First-principles data

## thallium tetracyanoborate (TlBC4N4) [I41/a]
r2SCAN+rVV10 results
atomic volume: 16.9 Å3/atom

## Ge31B [I-43m], no spin
DFT-r2SCAN results
atomic volume: 22.1 Å3/atom

## Ag2CdGeSeS3 [Cm]
DFT-HSE06 results
atomic volume: 24.0 Å3/atom

## Yb2V2O7 [Fd-3m]
DFT-r2SCAN results
atomic volume: 11.1 Å3/atom

## Pt5ZnAl2 [Cmmm]
DFT-r2SCAN results
atomic volume: 14.5 Å3/atom

## Y4NiMn3O12 [P-1]
r2SCAN+U results
atomic volume: 11.1 Å3/atom

## Rh2Ge3 [P63/mmc]
DFT-r2SCAN results
atomic volume: 16.4 Å3/atom

## ordered Mg0.5Cd0.5Te0.5Se0.5 [R3m]
HSEsol results
atomic volume: 30.0 Å3/atom

## Ca4MgCu [F-43m]
DFT-r2SCAN results
atomic volume: 32.2 Å3/atom

## Ag24Sb7CS32 [Cm]
r2SCANh results
atomic volume: 23.4 Å3/atom

## Nb3Ru5B2 [P4/mbm]
DFT-r2SCAN results
atomic volume: 13.3 Å3/atom

## TiV3C2As2 [P3m1]
DFT-r2SCAN results
atomic volume: 12.1 Å3/atom

## Ag2CdSiTeS3 [Cm]
r2SCAN+rVV10 results
atomic volume: 23.7 Å3/atom

## W26Os [Im-3m], spin-restricted
DFT-r2SCAN results
atomic volume: 15.8 Å3/atom

## NaHf2N3 [Cmcm]
DFT-r2SCAN results
atomic volume: 14.5 Å3/atom

## TiNbB2 [Amm2]
DFT-r2SCAN results
atomic volume: 11.0 Å3/atom

## NaAg8Al4 [I4/mmm]
DFT-r2SCAN results
atomic volume: 17.6 Å3/atom

## Au7Sb [Fm-3m]
DFT-r2SCAN results
atomic volume: 18.5 Å3/atom

## BaNb2O4 [Pbcm]
DFT-HSE06 results
atomic volume: 14.1 Å3/atom

## Cu3Au-type Pt3Zn
DFT-r2SCAN results
atomic volume: 14.8 Å3/atom
lab value: volume = 14.75 Å³/atom (diffraction)

## Th2Ru [C2/m]
DFT-r2SCAN results
atomic volume: 26.4 Å3/atom

## Co3RuO8 [Immm]
DFT-r2SCAN results
atomic volume: 9.0 Å3/atom

## Er2CoGa3 [P63/mmc]
DFT-r2SCAN results
atomic volume: 18.7 Å3/atom

## Mn16O31Se [Fmm2]
r2SCAN+U results
atomic volume: 9.7 Å3/atom

## Ag2MgMnO4 [P2/m]
r2SCAN+U results
atomic volume: 11.8 Å3/atom

## ordered PbZr0.4Ti0.6O3 [Pmm2]
DFT-HSE06 results
atomic volume: 13.8 Å3/atom

## Ti2CrRh [P4/mmm]
DFT-r2SCAN results
atomic volume: 14.4 Å3/atom

## Th2NiSi3 [Fmmm]
DFT-r2SCAN results
atomic volume: 19.9 Å3/atom

## Ba2PrSbO6 [R-3]
DFT-r2SCAN results
atomic volume: 16.0 Å3/atom

## SnBrCl [Pnma]
r2SCAN+rVV10 results
atomic volume: 28.4 Å3/atom

## CaBi3O6 [C2/c]
r2SCAN+rVV10 results
atomic volume: 16.2 Å3/atom

## Cu4TiTe4 [R3m]
DFT-r2SCAN results
atomic volume: 23.5 Å3/atom